## Cu2Ti2GeSiSb2 (space group No. 115)
PBEsol+DMFT results
computed VBM–CBM gap: 0.0 eV

## CaInSn (space group P63/mmc), at 0.5 GPa
r2SCAN results
remark: doubtful
density of states within about 0.2 eV of the Fermi energy: 0.311 states/eV per atom

## Ti5C4O (space group R-3m)
MACE-MPA-0 (machine-learned potential) results
lowest zone-center optical phonon frequency (negative if imaginary): 119.0 cm⁻¹

## Co3Ga (space group Cmcm), on the lattice of Co3Si
PBEsol results
computed VBM–CBM gap: 0.0 eV

## V3Fe4 (space group I4/mmm), -1% biaxial strain in the (001) plane
PBEsol+DMFT results
largest local d moment surviving at long times in the paramagnet: 1.127 μ_B
largest instantaneous d-shell moment m_inst: 2.010 μ_B
quasiparticle mass enhancement: 2.504

## Zn2Cd2SSe3 (space group No. 160)
PBEsol results
average volume per atom: 24 Å³/atom

## cubic BAs (space group F-43m)
GW (G₀W₀@PBE) results
computed VBM–CBM gap: 1.9 eV
expt.: band gap = 1.82 eV (cubic (zinc blende), single crystal, 300 K, UV-visible absorption)

## Bi3Au2 (space group No. 194)
r2SCAN results
lowest zone-center optical phonon frequency (negative if imaginary): 26.01 cm⁻¹

## Nb2FeLaO7Cl (space group No. 123)
PBEsol results
formation energy per atom: -2.6 eV/atom

## AlGaBP3 (space group No. 44)
rSCAN results
remark: doubtful: it includes the strain energy of another functional's geometry
formation energy per atom: -0.4 eV/atom

## In2Ba (space group No. 191)
PBEsol results
average volume per atom: 32 Å³/atom

## NaLiGeTeO6 (space group R3)
HSE06 results
formation energy per atom: -1.6 eV/atom